First-principles data

Task: estimate the r2SCAN+rVV10 result for a sheet of Pt3S3Te2Se (+2% biaxial strain in its plane) (remark: doubtful).
Answer: VBM depth below vacuum 5.23 eV

Task: estimate the DFT (r2SCAN) result for Be3CoO4 [I-42m].
Answer: average volume per atom 7.9 Å3/atom

Task: estimate the WC result for Al1 Zn1 [#166] (+3% biaxial strain in the (0001) plane).
Answer: average DOS within approximately ±0.2 eV of the Fermi level 0.323 states/eV per atom and average Fermi velocity 13.95 10⁵ m/s

Task: estimate the GFN1-xTB (tight binding) result for cubic InN (at 3 GPa).
Answer: polycrystalline shear modulus in the Voigt-Reuss-Hill approximation 31.47 GPa, Hill-averaged Young's modulus 84.65 GPa and H − H<sub>WZ</sub> -9.51 meV/atom

Task: estimate the PBE+D3(BJ) result for Al1 O4 P1 [#121].
Answer: average volume per atom 12.2 Å3/atom
When Al1 O4 P1 (P3121) is measured, the volume is 12.89 Å³/atom (diffraction).

Q: What does HSEsol give for SrAl2SnO6 [Imm2]?
A: The computed direct band gap is 2.708 eV.

Q: What does revTPSS give for Mo2 N3 W1 [#187] (-3% uniaxial strain along [0001])?
A: The average DOS within approximately ±0.4 eV of the Fermi level is 0.426 states/eV per atom.

Task: estimate the MACE-MPA-0+D3(BJ) (machine-learned potential) result for Bi2 S3 Sb2 Te3 [#8].
Answer: formation energy per atom -0.26 eV/atom

Q: What does DFT (r2SCAN) give for P2 Ta1 V1 [#5] (-0.5% biaxial strain in the (001) plane)?
A: The lattice parameter along the a axis is 4.583 angstrom, the unit cell dimension b is 11.01 angstrom, the unit cell dimension c is 7.245 angstrom, the theoretical density is 8.419 g/cc, the mean nearest-neighbour (NN) spacing is 2.420 angstrom and the d<sub>min</sub>(Ta–first shell) is 2.454 angstrom.

Task: estimate the DFT (PBE) result for Ge5 N8 Si1 [#6] (+3.6% shear strain between [010] and [001]).
Answer: strain energy E<sub>s</sub> 3.573 meV/atom and shear component of the stress tensor 2.568 GPa

Q: What does HSE06@PBE give for Mo2 S3 Te1 [#156] (P3m1 order with 14% unlike pairs)?
A: The computed VBM–CBM gap is 0.89 eV.

Q: What does DFT (r2SCAN) give for Cd1 In1 Ni2 Zr1 [#65]?
A: The average DOS within approximately ±0.2 eV of the Fermi level is 0.553 states/eV per atom.

Q: What does PET-OMAD-S (machine-learned potential) give for Ga3 Li1 [#221]?
A: The average volume per atom is 15.9 Å3/atom.

Q: What does BLYP+D3(BJ) give for B2 N1 P1 [#187] (at 3 GPa)?
A: The hole eff. mass (directional harmonic avg.) is 0.118 m0.

Q: What does DFT (PBE) give for Ge5 Si4 Sn1 [#119] (remark: doubtful: it includes the strain energy of another functional's geometry)?
A: The formation energy per atom is 0.07 eV/atom.

Q: What does PBE+U give for Ba1 Cr2 Fe2 O8 [#148]?
A: The average volume per atom is 13.4 Å3/atom.